Simulation summary

NbSe8W3 (P-6m2), +2% (0001) biaxial strain by rVV10 → cell volume per atom 22 A^3/atom
PbCdI4 (P3m1) by r²SCAN+rVV10 → cell volume per atom 39 A^3/atom
N2VZr (P-3m1), -4.5% (0001) biaxial strain by SevenNet-l3i5 (machine-learned potential) → cell volume per atom 10 A^3/atom
Sr2GaSbO6 (Fm-3m), -1% biaxial strain in the (110) plane by PBEsol → cell volume per atom 12 A^3/atom
AlO3Sc (R3c), +2% (0001) biaxial strain by MACE-MPA-0 (machine-learned potential) → cell volume per atom 10 A^3/atom [experimental value: unstrained AlO3Sc (Pnma): volume 9.30 Å³/atom (293 K, diffraction)]
TaNbP2 (P-6m2) by PET-OMat-S (machine-learned potential) → cell volume per atom 16 A^3/atom
L12 FePd3 by revPBE → cell volume per atom 15 A^3/atom
Al3RuTi2 (I-4m2), +1.2% (001) biaxial strain by PBE → cell volume per atom 16 A^3/atom